When Fe5Co6In (space group #71) ((001) plane strained biaxially by -0.8%) is calculated with MACE-MPA-0 (machine-learned potential), the volume is 12.1 Å^3/atom.

When Ca2Cu2CoO2S2 (space group I4/mmm) (on the lattice of Sr2Cu2CoO2S2) is calculated with PBEsol, the N(E) within ~0.2 eV of EF is 0.501 states/eV per atom, the degree of spin polarisation around EF is -69.90 % and the maximum spin magnetic moment on a single atom is 1.623 Bohr magnetons.

When FeWP2 (space group #187) is calculated with vdW-DF3-opt2 (remark: doubtful: it includes the strain energy of another functional's geometry), the energy per atom referenced to the P63/mmc atomic arrangement is 59.84 meV atom⁻¹.

When Ta4Pd4AgAu3 (space group #5) is calculated with PET-OMat-S (machine-learned potential), the E_f is -0.26 eV/atom.

We ran PET-OMat-S (machine-learned potential) on Sc2MnAgC (space group #123) (remark: not the ground state) and found that its lowest q = 0 optical phonon frequency ν_opt (minus sign if imaginary) is 95.79 cm⁻¹.

When TiSi (space group #65) (under uniaxial strain of +1% in the [001] direction) is calculated with PBEsol+DMFT, the largest persistent d-electron local moment in the paramagnet is 0.078 Bohr magnetons, the largest instantaneous d-electron local moment is 1.618 Bohr magnetons and the quasiparticle mass enhancement factor m*/mb is 1.135.

We ran r2SCAN on GaAl5P5As (space group #156) and found that its E_f is -0.69 eV/atom.

We ran HSE06 on MgCd3SeTe3 (space group #156) ((0001) plane strained biaxially by -1.2%) and found that its volume is 32.8 Å^3/atom.

We ran PBEsol on La2Pd5PtSi (space group #8) (lattice fixed to that of Y2Pd5PtSi) and found that its N(E) within ~0.2 eV of EF is 0.362 states/eV per atom.

We ran r2SCAN+D3(BJ) on α-CF4 (space group C2/c) (at 2 GPa) and found that its volume is 10.9 Å^3/atom. In the lab, CF4 (C2/c) at ambient pressure shows a volume of 13.32 Å³/atom (diffraction).

We ran r2SCAN+D3(BJ) on C4H12AuN2O6 (space group #15) (lattice fixed to that of C4H12CuN2O6) and found that its N(E) within ~0.4 eV of EF is 0.111 states/eV per atom.

We ran r2SCAN on Mg2GeO4 (space group C2/m) (remark: doubtful) and found that its hole effective mass (harmonic mean over directions) is 3.663 m₀.

When Pb2BiTaO6 (space group P4/mmm) (at 4 GPa) is calculated with PBEsol, the N(E) within ~0.2 eV of EF is 0.216 states/eV per atom.

When Ba3V2O3S4 (space group P63) is calculated with r2SCAN+rVV10, the N(E) within ~0.4 eV of EF is 0.172 states/eV per atom, the degree of spin polarisation around EF is 99.33 % and the maximum spin magnetic moment on a single atom is 1.861 Bohr magnetons.

We ran optB88-vdW on La2WO6 (space group Pmn21) and found that its hole effective mass (harmonic mean over directions) is 3.462 m₀.

When K2Ti4O9 (space group #12) (under uniaxial strain of +2.4% in the [010] direction) is calculated with SevenNet-l3i5 (machine-learned potential), the volume is 13.9 Å^3/atom.

When a sheet of NbMoS4 is calculated with HSE06, the calculated electronic band gap is 0.00 eV.

We ran HSE06+D3(BJ) on C10H6Ga2F4N4 (space group #12) (under uniaxial strain of -1.5% in the [001] direction) (remark: doubtful) and found that its hole effective mass (harmonic mean over directions) is 2.105 m₀.

When AgNCO (space group #160) (lattice fixed to that of NaNCO) is calculated with GW (G₀W₀@r2SCAN), the calculated electronic band gap is 3.89 eV.

We ran GW (G₀W₀@r2SCAN) on p-chloranil (C6Cl4O2) ((001) plane strained biaxially by +0.75%) and found that its calculated lowest direct band-gap energy E_dir is 4.267 eV.

When Zr2TaCu3 (space group #123) is calculated with PBEsol, the lowest q = 0 optical phonon frequency ν_opt (minus sign if imaginary) is 77.53 cm⁻¹.

We ran r2SCAN+rVV10 on MoSn2S2Se4 (space group P3m1) (at 3 GPa) and found that its volume is 21.7 Å^3/atom.

We ran PBEsol on CuCo2CrO4 (space group #12) ((001)-plane biaxial strain: +2.4%, cell clamped out of plane) and found that its magnetic moment per atom is 0.54 μB per atom.

When YbScRh2Te2 (space group P-4m2) (+1% biaxial strain in the (001) plane) is calculated with r2SCAN-L, the volume is 22.1 Å^3/atom.